Computed values

| Compound | Symmetry | Case | Method | Remark | Result | observed |
|---|---|---|---|---|---|---|
| tetragonal Pb2HfTiO6 | I4/m, no. 87 | - | DFT-PBE | - | calculated bandgap energy 2.17 eV | - |
| rutile titanium(IV) oxide | - | (001)-plane biaxial strain: +1.5%, cell clamped out of plane | B3LYP | - | calculated bandgap energy 3.63 eV | unstrained TiO2 (rutile, P42/mnm): band gap = 3.05 eV (298 K) |
| 2H-WSe2 | P63/mmc | -1.2% biaxial strain in the (0001) plane | PBE+D3(BJ) | - | atomic volume 19.5 Å³/atom | unstrained WSe2 (P63/mmc): volume = 20.15 Å³/atom (diffraction) |
| rhombohedral ScIn2GaO6 | R3, no. 146 | - | MACE-MPA-0+D3(BJ) (machine-learned potential) | - | ΔH_f -2.33 eV atom⁻¹ | - |
| Ga4SeS3 | - | sheet, +1.6% uniaxial strain in its plane, at right angles to a shortest lattice vector, other dimensions held | r2SCAN+D3(BJ) | - | strain energy E_s 1.669 meV atom⁻¹; 2D uniaxial stress σ (positive in tension) 1.360 N/m | - |
| orthorhombic BaZrTi2O7 | Imma, no. 74 | - | LAK | - | calculated smallest valence-to-conduction band gap at the same k-point 2.951 eV | - |
| tetragonal NaInTe2 | I4/mcm, no. 140 | under 1 GPa | PBE+D3(BJ) | - | calculated bandgap energy 0.48 eV | - |
| cubic Cu2IrGa | Fm-3m, no. 225 | - | DFT-PBEsol | - | cell length a 5.903 angstrom; mass density 12.56 g cm⁻³; average nearest-neighbor distance 2.556 angstrom; shortest Ir–X distance (X in the first shell) 2.556 angstrom; maximum distance from Ir to its first-shell neighbors 2.556 angstrom | - |
| ScAlN2 | C2/m | - | r2SCAN+D3(BJ) | - | atomic volume 9.8 Å³/atom | - |
| rhombohedral Mn3CoGe4 | R3, no. 146 | under 4 GPa | DFT-PBE | - | atomic volume 12.9 Å³/atom | - |
| cubic Li2RhAl | F-43m, no. 216 | - | DFT (r2SCAN) | - | atomic volume 13.2 Å³/atom | volume = 13.57 Å³/atom (diffraction) |
| wurtzite HgTe | P63mc | on the lattice of CdTe | PET-MAD-S 1.6+D3(BJ) (machine-learned potential) | - | B_0 45 GPa | unstrained HgTe (zincblende, F-43m): bulk modulus = 42.3 GPa |
| BaSrTi2O6 | Fm-3m | -1% uniaxial strain along [001] | DFT-PBE | - | strain energy E_s 1.071 meV atom⁻¹; applied uniaxial stress (σ > 0 for tension) -2.554 GPa | - |
| rhombohedral YAlO3 (yttrium monoaluminate) | R32, no. 155 | uniaxial strain ∥ [1-100]: -1.2% | DFT (r2SCAN) | - | average electron effective mass 0.56 m_0 | - |
| rhombohedral InSbSe2Te | R3m, no. 160 | (0001) plane strained biaxially by +1% | MACE-MPA-0+D3(BJ) (machine-learned potential) | without LO-TO splitting | ω_max(Γ) 190 cm-1 | - |
| CaSn2CdO4 | Pm | - | MACE-MPA-0 (machine-learned potential) | - | atomic volume 18.7 Å³/atom | - |
| Na2TaNbO6 | R3 | -3% biaxial strain in the (0001) plane | DFT (r2SCAN) | - | calculated bandgap energy 3.50 eV | - |
| rhombohedral AgCdO2 | R-3m, no. 166 | - | SevenNet-l3i5 (machine-learned potential) | - | ΔH_f -0.44 eV atom⁻¹ | - |
| orthorhombic Pb2Cd2SeTe3 | Pmmm, no. 47 | - | DFT (r2SCAN) | - | atomic volume 30.2 Å³/atom | - |
| trigonal NbSiC2 | P3m1, no. 156 | (0001) plane strained biaxially by +2% | DFT-PBE | doubtful: the average over energy may be far from the value at the Fermi level itself, and can even change the other way | mean density of states in a window of roughly ±0.4 eV centred on E_F 0.314 states/eV per atom | - |
| tetragonal InGa2PBi2 | I-4m2, no. 119 | uniaxial strain ∥ [100]: +2% | SevenNet-0 (machine-learned potential) | - | strain energy E_s 0.485 meV atom⁻¹; applied uniaxial stress (σ > 0 for tension) 0.257 GPa | - |
| tetragonal Na3V6N11 | P4bm, no. 100 | (100) plane strained biaxially by +3.6% | DFT (r2SCAN) | - | unit-cell edge length c 5.280 angstrom; mass density 3.036 g cm⁻³; average nearest-neighbor distance 1.903 angstrom; shortest N–X distance (X in the first shell) 1.754 angstrom; maximum distance from N to its first-shell neighbors 1.888 angstrom; out-of-plane strain normal to (100) -3.039 % | - |
| pyrite platinum diphosphide | - | - | DFT-PBEsol | doubtful | average electron effective mass 0.24 m_0 | - |
| Ca3TiCAs2 | P-6m2 | - | DFT (r2SCAN) | - | magnetization M 0.00 Bohr magnetons per atom | - |
| trigonal Na2CuClBr2 | P3m1, no. 156 | lattice fixed to that of Ag2CuClBr2 | DFT-PBE | - | hole conductivity effective mass (directional harmonic mean) 2.411 m_0 | - |
| tetragonal NaLiB2O4 | I-4, no. 82 | under 6 GPa | AM05 | - | calculated bandgap energy 7.09 eV | - |
| B2 nickel monoaluminide | Pm-3m, no. 221 | - | RPBE | - | mean density of states in a window of roughly ±0.2 eV centred on E_F 0.420 states/eV per atom; mean Fermi speed 7.194 10⁵ m/s | - |
| hexagonal AuCd | P6_3/mmc, no. 194 | - | DFT-PBEsol | - | mass density 11.84 g cm⁻³; average nearest-neighbor distance 2.765 angstrom; cell length a 4.308 angstrom; unit-cell edge length c 5.400 angstrom; mean Cd-site bond distance (CN = 6) 2.830 angstrom | AuCd (trigonal, P31m): density = 14.02 g/cm³ (298 K, X-ray density, X-ray diffraction) |
| tetragonal Y2Cr2O3S3 | P-4m2, no. 115 | lattice fixed to that of Y2Ti2O3S3 | DFT-PBEsol | - | mean density of states in a window of roughly ±0.2 eV centred on E_F 0.346 states/eV per atom; spin polarization ratio near the Fermi energy 91.43 %; largest local spin magnetic moment μ_spin 2.655 Bohr magnetons | - |
| trigonal In2GaP3 | P3m1, no. 156 | - | DFT (r2SCAN) | - | c33 149.6 GPa; c44 35.02 GPa; isotropic Poisson ratio (VRH) 0.275; Vickers hardness predicted by an empirical model 5.966 GPa; isotropic aggregate V_P 5.288 km s⁻¹; transverse wave speed c_T in a polycrystalline solid 2.948 km s⁻¹ | - |
| trigonal Cd3ZnS4 | P3m1, no. 156 | (0001) plane strained biaxially by +2.4% | Stillinger-Weber (force field) | - | atomic volume 24.2 Å³/atom | - |
| ZrTe | P-6m2 | +0.75% biaxial strain in the (0001) plane | MACE-MPA-0 (machine-learned potential) | - | atomic volume 23.7 Å³/atom | unstrained ZrTe (P-6m2): volume = 23.68 Å³/atom (diffraction) |